{"formula": "InGa2Al2N5", "sg": "Cm", "case": "neutral Ga vacancy (site 2 of 2), 30-atom cell, from the pure elements", "xc": "MACE-MPA-0 (machine-learned potential)", "formation energy [eV]": 7.00}
{"formula": "AlGa4Sb5", "sg": "No. 44", "case": "(1 0 0) face, 8.8 Å thin film", "xc": "DFT-LDA", "CBM depth below vacuum [eV]": 4.09}
{"formula": "α-tantalum", "experimental value": "Poisson's ratio = 0.342 (bcc), longitudinal speed of sound = 4.16 km/s, transverse speed of sound = 2040 m/s, or 2.04 km/s (polycrystal), Debye temperature = 240 K (compiled low-temperature limit)", "xc": "rev-vdW-DF2", "Poisson's ratio (Hill)": 0.351, "polycrystalline longitudinal sound velocity [km s⁻¹]": 4.127, "speed of sound (shear waves, polycrystal) [km s⁻¹]": 1.980, "Debye temperature from elastic wave velocities [K]": 253.1}
{"formula": "Ge2SSe", "sg": "No. 26", "experimental value": "Ge2SSe (alloy, Pnma): band gap = 1.38 eV (polarised absorption and photoreflectance)", "xc": "HSE", "remark": "doubtful: the k-mesh, or the interpolation on it, may be too coarse", "calculated bandgap energy [eV]": 1.74}
{"formula": "GaIn4Sb5", "sg": "No. 119", "xc": "optB88-vdW", "remark": "doubtful: it includes the strain energy of another functional's geometry", "E_form [eV/atom]": -0.08}
{"formula": "LiNaC2", "sg": "No. 44", "case": "(1 0 0) face, 4.1 Å thin film", "xc": "GGA-PBEsol", "valence band maximum below the vacuum level [eV]": 4.68}
{"formula": "AlGa3InN5", "sg": "No. 8", "case": "neutral Ga vacancy (V_Ga) (site 1 of 3), 30-atom supercell, referenced to the pure elements", "xc": "MACE-MPA-0 (machine-learned potential)", "formation energy [eV]": 6.70}
{"formula": "CrTiP", "sg": "No. 189", "case": "(10-10) face, 22.2 Å thin film", "xc": "DFT-LDA", "remark": "doubtful: it includes the strain energy of another functional's geometry", "surface energy σ [J/m²]": 3.12}
{"formula": "hexagonal magnesium diboride", "case": "(11-20) face, 6.1 Å thin film", "xc": "vdW-DF-cx", "work function [eV]": 4.17}
{"formula": "Chevrel-phase lanthanum molybdenum sulfide", "case": "neutral S interstitial (S_i), 30 atoms/cell", "xc": "vdW-DF-C09", "remark": "doubtful", "density of states within about 0.4 eV of the Fermi energy [states/eV per atom]": 0.273}
{"formula": "VGaMg2P4", "sg": "No. 82", "case": "neutral vanadium-on-Mg antisite (site 1 of 2), 32 atoms/cell", "xc": "DFT-LDA", "total magnetization of the cell [μ_B]": 2.926, "maximum atom-resolved spin moment [μ_B]": 1.856}
{"formula": "TaSnS2", "sg": "P63/mmc", "case": "neutral Ta interstitial, 32-atom cell, from the pure elements", "xc": "GGA-PBEsol", "formation energy [eV]": 1.21}
{"formula": "SnIn3Au2", "sg": "No. 166", "case": "(10-11) face, 4.0 Å thin film", "xc": "vdW-DF-C09", "remark": "doubtful: it includes the strain energy of another functional's geometry", "surface energy σ [J/m²]": 0.90}
{"formula": "NbTi4N5", "sg": "No. 87", "case": "(1 0 0) face, 10.2 Å thin film", "xc": "r²SCAN", "density of states within about 0.2 eV of the Fermi energy [states/eV per atom]": 0.412}
{"formula": "ZrO2", "sg": "Pnma", "case": "(010) surface, 4.0 Å film", "xc": "r²SCAN", "valence band maximum below the vacuum level [eV]": 7.68}
{"formula": "GeSi11", "sg": "No. 5", "case": "neutral H interstitial (H_i), 36 atoms/cell", "xc": "revPBE", "remark": "doubtful", "total magnetization of the cell [μ_B]": 0.004, "maximum atom-resolved spin moment [μ_B]": 0.000}
{"formula": "ZnSnO3", "sg": "C2/m", "case": "(001) surface, 7.5 Å film", "xc": "SevenNet-l3i5 (machine-learned potential)", "surface energy σ [J/m²]": 0.78}
{"formula": "Zr2CSn MAX phase", "sg": "No. 194", "xc": "PET-MAD-S 1.6 (machine-learned potential)", "cell volume per atom [Å^3/atom]": 18.2}
{"formula": "Al4P3As", "sg": "Cm", "case": "(010) surface, 7.8 Å film", "xc": "rev-vdW-DF2", "CBM depth below vacuum [eV]": 4.52}
{"formula": "Ti2HfSi3C6", "sg": "No. 8", "xc": "PET-MAD-S 1.6+D3(BJ) (machine-learned potential)", "speed of sound (shear waves, polycrystal) [km s⁻¹]": 4.151, "Debye temperature from elastic wave velocities [K]": 603.1}
{"formula": "cubic Laves phase Zn2Hf", "experimental value": "a = 7.32 Å (diffraction)", "xc": "GGA-PBEsol", "a-axis lattice constant [Å]": 7.236}
{"formula": "Ti3NbSi2Ge2", "sg": "No. 6", "case": "Cu dopant on a Si site (Cu_Si) (site 1 of 2), 1-in-8 replacement", "xc": "GGA-PBE", "density of states within about 0.4 eV of the Fermi energy [states/eV per atom]": 0.627}
{"formula": "FeNi", "sg": "No. 51", "case": "(0 0 1) face, 17.2 Å thin film", "xc": "r²SCAN", "density of states within about 0.2 eV of the Fermi energy [states/eV per atom]": 0.570, "near-E_F spin polarization [%]": -52.80, "maximum atom-resolved spin moment [μ_B]": 3.150}
{"formula": "Mo3WSe6Te2", "sg": "No. 156", "case": "neutral Te vacancy (V_Te) (site 2 of 2), 36-atom supercell, referenced to the pure elements", "xc": "rVV10", "remark": "doubtful: it includes the strain energy of another functional's geometry", "formation energy [eV]": 1.15}
{"formula": "MoPt2-type Pt2V", "case": "(0 0 1) face, 4.2 Å thin film", "xc": "GGA-PBEsol", "density of states within about 0.2 eV of the Fermi energy [states/eV per atom]": 1.876}
{"formula": "AgCu2Sn", "sg": "Cmcm", "case": "(001) surface, 4.4 Å film", "xc": "GGA-PBEsol", "work function [eV]": 4.50}
{"formula": "L12 Ni3Fe", "case": "(1 1 1) face, 6.0 Å thin film", "xc": "r²SCAN", "remark": "doubtful", "total density of states (TDOS) at E_F [states/eV per atom]": 0.497, "near-E_F spin polarization [%]": -64.00}
{"formula": "WTiGe2Si2", "sg": "No. 5", "xc": "r²SCAN", "a-axis lattice constant [Å]": 4.758, "b lattice parameter [Å]": 8.590, "lattice parameter c [Å]": 4.906, "ρ [g/cm³]": 8.189, "mean distance to the closest neighbouring atom [Å]": 2.533, "mean separation ⟨d⟩ between tungsten and its 14 closest neighbors [Å]": 2.878}
{"formula": "MgSiN2", "sg": "P3m1", "case": "S substituting for N (3-fold site), 1 in 18", "xc": "AM05", "remark": "doubtful", "total magnetization of the cell [μ_B]": 0.334, "maximum atom-resolved spin moment [μ_B]": 0.017}
{"formula": "Al3PAs2", "sg": "No. 119", "case": "(1 0 0) face, 10.0 Å thin film", "xc": "revPBE", "CBM depth below vacuum [eV]": 4.43}
{"formula": "PtPdGeSi", "sg": "Pmc21", "case": "(010) surface, 12.3 Å film", "xc": "vdW-DF-cx", "work function [eV]": 4.67}
{"formula": "Al2GeSiO7", "sg": "No. 8", "case": "(0 1 0) face, 3.9 Å thin film", "xc": "r²SCAN", "mean distance to the closest neighbouring atom [Å]": 1.745, "slab thickness between the outermost nuclei [Å]": 2.883, "closest atom–atom distance [Å]": 1.675}